Calculated properties

hexagonal TiZrSnC (titanium zirconium tin carbide) (P-6m2)
functional: DFT (PBEsol)
volume: 16.1 Å³ per atom

hexagonal intermetallic CdYAl (P6₃/mmc)
functional: DFT (LDA)
volume: 21.4 Å³ per atom

orthorhombic ZrAlB₄ (zirconium aluminum boride) (Pmma), (2,2) superlattice
functional: r2SCAN+D3(BJ)-ATM
volume: 9.3 Å³ per atom

monoclinic ordered PbSi₀.₅Ge₁.₅ (Cm), pressurized to 4 GPa
functional: DFT (LDA)
volume: 24.4 Å³ per atom

orthorhombic ordered Sr₀.₅Ca₀.₅Co₂Ge₂ (Cmmm)
functional: HSEsol
volume: 16.0 Å³ per atom

orthorhombic VIrO₄ (vanadium iridium oxide) (Cmmm)
functional: mBEEF
volume: 10.3 Å³ per atom

beta-NaFeO2-type ZnGeN₂
functional: MACE-MPA-0 (machine-learned potential)
volume: 11.8 Å³ per atom
experimental value: volume = 11.40 Å³/atom (diffraction)

tetragonal ordered Sn₀.₅Ge₀.₅O₂ (I-4m2), (001) in-plane biaxial strain of -1%
functional: SCAN+rVV10
volume: 11.8 Å³ per atom